Computed values

According to r²SCAN, Mn2FeAg2 (P4/nmm) has a minimum plasma frequency over all directions of 1.45 eV, an intraband plasma frequency maximised over crystal directions of 4.45 eV, an a-axis plasma energy ħω_p of 4.45 eV, a ħω_p,b of 4.45 eV, a Drude plasma frequency for E ∥ c of 1.45 eV and a root-mean-square Fermi speed ⟨v_F²⟩^(1/2) of 4.20 10⁵ m/s.
At the HSE level, Sr3Ca2Hf4O13 (Cmc21) shows a calculated minimum direct band gap of 5.98 eV, a mass density of 6.97 g/cm^3 and a ΔE vs. competing phases of 10 meV atom⁻¹.
According to r²SCAN, LiNi8O9 (R-3) has a net spin moment of 0.00 μB per atom.
According to the bands' velocities (r2SCAN, with PBEsol's spin-orbit correction), LiMg3PtAg3 (R-3m) (spin-orbit: if heavy) has an unscreened plasma frequency ω_p from the r²SCAN functional of 6.73 eV.
According to HSE, Mg4As2O (Fd-3m) has a calculated electronic band gap of 0.00 eV.
At the r2SCAN, from the optical spectrum level, AlZr8N7 (P63/mmc) shows a Drude plasma energy ħω_p of 3.53 eV.
At the the Boltzmann equation for a metal (on r2SCAN's electron-phonon coupling, with PBEsol's spin-orbit correction) level, Hf2AlC MAX phase (P6_3/mmc) shows an electron λ_mfp (300 K, r2SCAN, any SOC correction applied) of 11.0 nm, a phonon contribution to the electrical resistivity at 300 K at the r2SCAN level, with any spin-orbit coupling (SOC) correction included of 16.48 μΩ·cm, a 300 K resistivity of 8-nm-wide square nanowires from r2SCAN, corrected for spin-orbit interaction where applicable of 22.1 μΩ·cm, a Drude scattering time τ at 300 K of 16.7 fs, a ρ_max/ρ_min over directions (r2SCAN, SOC-corrected where applicable) of 4.36 and a phonon-limited resistivity at 300 K along the most conductive direction (r2SCAN, with any spin-orbit correction) of 12.25 μΩ·cm.
Experiment gives Al2SiO5 (Pnnm) a band gap of 9.2 eV (andalusite, 300 K, normal-incidence specular reflectance). At the DD-r2SCANH level, andalusite (Al2SiO5) shows a calculated electronic band gap of 9.12 eV.
At the r2SCAN+rVV10 level, the (110) rock salt PbTe surface shows a specific surface energy of 0.44 J/m^2.
According to GGA-PBEsol, Zr2Sn (P6_3/mmc) has a K_0 of 117 GPa.
At the HSE06+D3 level, AgGe2P3 (Cmc2_1) shows a ΔH_f of 0.01 eV atom⁻¹.
According to r2SCANh, LuAu2ScS4 (Pmc2_1) has an ε_inf of 7.12, a min ω_opt(Γ) of 38 cm^-1 and a maximum zone-center phonon frequency with LO-TO splitting of 401 cm^-1.
At the r²SCAN level, CaSiN2 (Pna21) shows a largest squared coupling factor of the longitudinal thickness mode of 2.7 %, a maximum longitudinal piezoelectric strain coefficient of 7.1 pC/N, an e_33,max of 0.92 C m⁻², a max. clamped-film piezoelectric constant e31,f of 1.31 C m⁻², a largest g_33 over all crystal orientations of 56.7 mV m/N and a maximum piezoelectric energy-harvesting FOM (e31,f)²/(ε_0ε_r) of 14.9 GPa.
At the Boltzmann transport with scattering in proportion to the density of states (r2SCAN's bands fitted to HSE06's, with spin-orbit coupling) level, α-GeTe (R3m) shows an undoped Seebeck coefficient at 600 K (scattering rate proportional to the DOS) of -130 uV/K, a Seebeck coefficient at 600 K and an electron concentration of 10²¹ cm⁻³ with a scattering rate proportional to the density of states of -32 uV/K and a S (p-type, 10²¹ cm⁻³, 600 K, 1/τ ∝ DOS) of 23 uV/K.
At the r2SCAN+rVV10 level, K2Ag2Au (Immm) shows a mass density of 5.97 g/cm^3, a ΔE vs. competing phases of 38 meV atom⁻¹, a cohesive energy of 2.48 eV atom⁻¹ and a D(E_F) of 0.23 per eV per atom.
According to r2SCAN+rVV10, HgIn4Br5 (P4/m) has a volume per atom of 29.1 Å³ per atom.
At the Boltzmann transport at a constant relaxation time (r2SCAN's bands fitted to HSE06's, with spin-orbit coupling) level, cubic NiP2 (temperature: 600, bands: hse06, doping: 21) shows an n-type Seebeck coefficient S (CRTA, n = 10²¹ cm⁻³, T = 600 K) of -83 uV/K, an electron conductivity effective mass at n = 10²¹ cm⁻³ and 600 K of 0.70 m0, a Fermi surface complexity factor at an electron concentration of 10²¹ cm⁻³ and 600 K of 3.1, a Seebeck coefficient at 600 K and a hole concentration of 10²¹ cm⁻³ in the constant relaxation time approximation of 96 uV/K, a conductivity effective mass m*_c at 600 K for a hole concentration of 10²¹ cm⁻³ of 0.29 m0 and a complexity factor N_v*K* for p-type doping of 10²¹ carriers/cm³ at 600 K of 14.7.
According to HSE, Be3PdTe4 (P4_2/mmc) (temperature: 300) has a κ_L along the highest-κ_L direction (BTE, HSE06, 300 K) of 32.15 W/(m·K), an isotropic average of κ_l at 300 K in the absence of isotopic disorder (HSE06 Boltzmann transport calculation) of 29.93 W/(m·K), a four-phonon scattering fraction for heat-carrying phonons at 300 K (BTE, HSE06) of 7.5 %, a Λ_50 at 300 K (phonon BTE, HSE06) of 90.7 nm, a κ_lat (a axis, 300 K, HSE06 BTE) of 32.15 W/(m·K) and a BTE-calculated LTC along the b axis at 300 K using HSE06 of 32.15 W/(m·K).
According to r²SCAN, the (10-17) MgAl2SiO6 surface (R3) (remark: may be polar) has a specific surface energy of 1.97 J/m^2.
According to optB86b-vdW, SnC2NH8I3 (Pm) has a volume per atom of 17.5 Å³ per atom.
According to vdW-DF-cx, Mo3N2 (R-3m) has a mass density of 9.46 g/cm^3, a ΔE vs. competing phases of 8 meV atom⁻¹ and a D(E_F) of 0.54 per eV per atom.
At the r²SCAN level, Bi8SiF6 (C2/c) shows a volume per atom of 24.8 Å³ per atom.
In experiments on MnSi (P213), the bulk modulus is 167 GPa (X-ray diffraction in a diamond anvil cell). At the GGA-PBEsol level, B20 MnSi (P2_13) shows a K_0 of 215 GPa.
According to r²SCAN, the (10-11) Rb6Bi2O surface (R-3) (remark: may be polar) has a specific surface energy of 0.23 J/m^2.